In experiments on AgCl (Fm-3m), the volume is 21.33 Å³/atom (diffraction).
Task: estimate the PBE+D4 result for NaCl-type silver chloride.
Answer: volume 21.0 Å³ per atom

Q: What does DFT (LDA) give for trigonal Mo2SSeTe2 [P3m1, trigonal] ((0001) plane strained biaxially by -2%)?
A: The volume is 20.1 Å³ per atom.

Q: What does rigid-ion Morse (force field) give for Ba3Ti2SnO9 [Pmm2] (+1.5% uniaxial strain along [010]) (remark: doubtful)?
A: The volume is 13.3 Å³ per atom.

In the lab, Bi (R-3m) shows a volume of 35.38 Å³/atom (diffraction).
Task: estimate the DFT (PBEsol) result for simple cubic bismuth.
Answer: volume 33.4 Å³ per atom

Task: estimate the PET-OMat-S (machine-learned potential) result for Ge3Si3N8 [C2] (-3% uniaxial strain along [001]).
Answer: volume 10.6 Å³ per atom

In the lab, Co2FeIn (Fm-3m) shows a volume of 11.67 Å³/atom (diffraction).
Task: estimate the revPBE result for Heusler Co2FeIn.
Answer: volume 13.6 Å³ per atom

Task: estimate the SCAN result for tetragonal TaNbCN [P4/mmm, tetragonal] (under uniaxial strain of +4.5% in the [001] direction).
Answer: volume 11.3 Å³ per atom

Q: What does DFT (PBEsol) give for monoclinic Ta2W3N5 [Cm, monoclinic] ((010) plane strained biaxially by +3%)?
A: The volume is 10.8 Å³ per atom.

Q: What does MACE-MPA-0 (machine-learned potential) give for hexagonal ScFe5 [P6/mmm, hexagonal]?
A: The volume is 13.6 Å³ per atom.

Task: estimate the DFT (PBE) result for CoPtPdMn [Pmmm] (-2.4% uniaxial strain along [010]).
Answer: volume 13.8 Å³ per atom

Task: estimate the r2SCAN+rVV10 result for rhombohedral PbHgI4 [R-3m, rhombohedral].
Answer: volume 39.1 Å³ per atom

Task: estimate the DFT (PBE) result for tetragonal Sr2HfZrO6 [P4/mmm, tetragonal].
Answer: volume 14.4 Å³ per atom

Q: What does PET-MAD-S 1.6 (machine-learned potential) give for monoclinic In2GaAl3N6 [Cm, monoclinic] ((001) plane strained biaxially by +1.5%)?
A: The volume is 12.3 Å³ per atom.

Q: What does DFT (PBEsol) give for monoclinic IrRhPd2 [C2/m, monoclinic] (under uniaxial strain of -3% in the [001] direction)?
A: The volume is 13.9 Å³ per atom.

Task: estimate the SevenNet-0 (machine-learned potential) result for Sc2TaNbSe6 [R3] (+3% biaxial strain in the (0001) plane).
Answer: volume 23.7 Å³ per atom

Q: What does DFT (r2SCAN) give for TaNbWC3 [P3m1]?
A: The volume is 10.9 Å³ per atom.

Q: What does PBEsol+D3(BJ) give for tetragonal GaAl2As3 [I-4m2, tetragonal]?
A: The volume is 22.4 Å³ per atom.

Q: What does GFN1-xTB (tight binding) give for trigonal CSi7 [P3m1, trigonal]?
A: The volume is 19.3 Å³ per atom.

Q: What does revPBE+D3(BJ) give for Hg2PCl [R3m]?
A: The volume is 28.2 Å³ per atom.

Measurements on ZrN (Fm-3m) find a volume of 11.99 Å³/atom (diffraction).
Q: What does DFT (PBEsol) give for hexagonal zirconium nitride [P6_3/mmc, hexagonal] (starting from the P63mc structure)?
A: The volume is 12.3 Å³ per atom.

Task: estimate the PET-MAD-S 1.6 (machine-learned potential) result for orthorhombic InAlPSb [Pmm2, orthorhombic].
Answer: volume 27.2 Å³ per atom

Q: What does PET-OMat-S (machine-learned potential) give for CuPt-ordered InSb0.5As0.5 ((0001) plane strained biaxially by -2.4%)?
A: The volume is 32.0 Å³ per atom.

Q: What does r2SCAN+rVV10 give for orthorhombic AlB3Sb4 [Pmm2, orthorhombic]?
A: The volume is 25.5 Å³ per atom.

Q: What does MEAM (force field) give for Fe2CoNi [P4/mmm]?
A: The volume is 11.6 Å³ per atom.

In experiments on LuTaO4 (P2/c), the volume is 11.92 Å³/atom (diffraction).
Task: estimate the SevenNet-0+D3(BJ) (machine-learned potential) result for monoclinic lutetium tantalate [P2/c, monoclinic].
Answer: volume 11.8 Å³ per atom

Measurements on MnPt3 (Pm-3m) find a volume of 14.83 Å³/atom (diffraction).
Q: What does PW91 give for L12 MnPt3 [Pm-3m]?
A: The volume is 15.2 Å³ per atom.

Q: What does DFT (PBE) give for hexagonal HfZrTiN3 [P-6m2, hexagonal] ((0001) plane strained biaxially by -0.5%)?
A: The volume is 11.1 Å³ per atom.

When unstrained Fe2S3O12 (R-3) is measured, the volume is 12.77 Å³/atom (diffraction).
Q: What does DFT (PBEsol) give for mikasaite (Fe2S3O12) ((0001) plane strained biaxially by -2%)?
A: The volume is 12.7 Å³ per atom.

Q: What does DFT (PBEsol) give for triclinic HfMoPt8 [P-1, triclinic] (under uniaxial strain of +2.4% in the [001] direction)?
A: The volume is 15.5 Å³ per atom.

Task: estimate the PET-OMat-S (machine-learned potential) result for TmCo3Ag2 [P6/mmm].
Answer: volume 16.1 Å³ per atom

Q: What does DFT (PBE) give for trigonal GaAl2N3 [P3m1, trigonal]?
A: The volume is 11.0 Å³ per atom.

Task: estimate the DFT (PBEsol) result for tetragonal ordered InTe0.5Se0.5 [P4/mmm, tetragonal] (external pressure of 6 GPa).
Answer: volume 22.7 Å³ per atom